Simulation summary

r2SCAN gives B2 RuGa (space group Pm-3m) (at 4.5 GPa) a density of states within about 0.2 eV of the Fermi level of 0.829 states/eV per atom and a mean Fermi velocity of 5.069 10⁵ m/s.
LDA gives Zn₂SeO (space group #115) a calculated band gap of 0.00 eV.
PET-OMat-S (machine-learned potential) predicts that NaTl-type lithium aluminide (+1% [110] uniaxial strain) has a volume of 16.0 Å³ per atom.
LDA predicts that Sn (tin) (space group #194) has a volume of 33.6 Å³ per atom. In experiments on Sn (I41/amd), the volume is 27.06 Å³/atom (298 K, diffraction).
PBEsol predicts that WSiC₂ (space group #156) has a resistivity times mean free path, ρλ (mean over directions) of 17.18 10⁻¹⁶ Ω m², a resistivity times mean free path, ρλ (in the basal plane) of 16.93 10⁻¹⁶ Ω m², a resistivity times mean free path, ρλ (along c) of 17.68 10⁻¹⁶ Ω m², a Poisson's ratio (Hill average) of 0.296, a longitudinal speed of sound in a polycrystal of 6.707 km/s and a transverse speed of sound in a polycrystal of 3.610 km/s.
LDA predicts that rock-salt scandium monosulfide (space group #225) (P = 8 GPa) has a density of states within about 0.2 eV of the Fermi level of 0.441 states/eV per atom and a mean Fermi velocity of 8.313 10⁵ m/s.
mBJ predicts that α-quartz silicon dioxide (space group #152) ((0001)-plane biaxial strain: +1%) (remark: doubtful) has a hole mass (harmonic mean over directions) of 4.149 m_e.
PBEsol predicts that Zn₂MgSe₃ (space group #119) has a calculated band gap of 1.57 eV.
HSE06 predicts that ScNiSb (space group F-43m) (on the lattice of LuNiSb) has a calculated band gap of 0.39 eV. When unstrained ScNiSb (F-43m) is measured, the band gap is 0.38 eV (Arrhenius fit of resistivity).
PET-OMAD-S (machine-learned potential) gives SnSr₃Te₄ (space group #221) a bulk modulus of 37 GPa.
PBEsol gives Zn2STe (space group P3m1) (+3% biaxial strain in the (0001) plane) a lattice constant a of 4.157 Å, a lattice constant c of 6.531 Å, a density of 4.934 g/cm³, a mean distance to the nearest neighbour of 2.426 Å, a shortest distance from Te to its first shell of neighbours of 2.594 Å and a longest distance from Te to its first shell of neighbours of 2.634 Å.
PBEsol gives In₂ScYN₄ (space group #99) a mean electron mass of 0.28 electron masses.
PET-MAD-S 1.6+D3(BJ) (machine-learned potential) gives hexagonal indium(III) nitride ((0001)-plane biaxial strain: +4.5%) a volume of 16.1 Å³ per atom. In the lab, unstrained InN (P63mc) shows a volume of 15.39 Å³/atom (diffraction).
GW (G0W0@PBE) predicts that zinc-blende AlP (space group F-43m) has a calculated band gap of 2.31 eV. When AlP (F-43m) is measured, the band gap is 2.45 eV (300 K, indirect).
PBEsol gives Ag₂CoTi (space group #99) a volume of 14.9 Å³ per atom.
PBEsol gives AlCo₂Ta (space group #123) (remark: doubtful) an electron-phonon coupling constant λ of 0.522.
PET-OMat-S (machine-learned potential) gives HfSiC₂ (space group #156) (+2% [11̄00] uniaxial strain) an energy relative to the unstrained cell of 2.831 meV/atom and a uniaxial stress, positive in tension of 3.494 GPa.
PBEsol gives Mo₂WTa (space group #225) (remark: doubtful) a resistivity at 300 K of 4.7 μΩ cm.
PBEsol predicts that wurtzite zinc(II) oxide (space group #186) ((0001)-plane biaxial strain: +3.6%) has a volume of 12.1 Å³ per atom. In experiments on unstrained ZnO (P63mc), the volume is 11.80 Å³/atom (diffraction).
vdW-DF-cx gives zinc-blende cadmium selenide ((001)-plane biaxial strain: -1.6%) a calculated smallest direct gap of 0.441 eV. Experiment gives unstrained CdSe (sphalerite, F-43m) a band gap of 1.7 eV (300 K, direct).
PBEsol predicts that B1 sodium iodide has a shear modulus (Hill average) of 9.15 GPa, a Young's modulus (Hill average) of 23.31 GPa, an elastic constant C11 of 36.19 GPa, an elastic constant C12 of 7.59 GPa, an elastic constant C44 of 6.74 GPa and a Poisson's ratio (Hill average) of 0.273. Experiment gives it a shear modulus of 8.59 GPa, a Young's modulus of 22 GPa, a C11 of 30.2 GPa (cubic, single crystal, 298 K), a C12 of 9 GPa (single crystal), a C44 of 7.36 GPa (rocksalt) and a Poisson's ratio of 0.274 (298.15 K).
PBE predicts that clausthalite (lead(II) selenide) has a bulk modulus of 48 GPa. Experiment gives it a bulk modulus of 47.7 GPa (cubic, from single-crystal elastic constants).
GLLB-SC predicts that InAlP2 (space group P3m1) (-0.8% biaxial strain in the (0001) plane) has a calculated smallest direct gap of 2.730 eV. In experiments on Al0.5In0.5P (alloy, F-43m), the smallest direct gap is 2.69 eV (film, 5 K).
PBEsol predicts that ordered Ge₀.₅Si₀.₅C (space group #160) (ε_biax = +2.4% in the (0001) plane, all other strains zero) has a calculated band gap of 0.52 eV.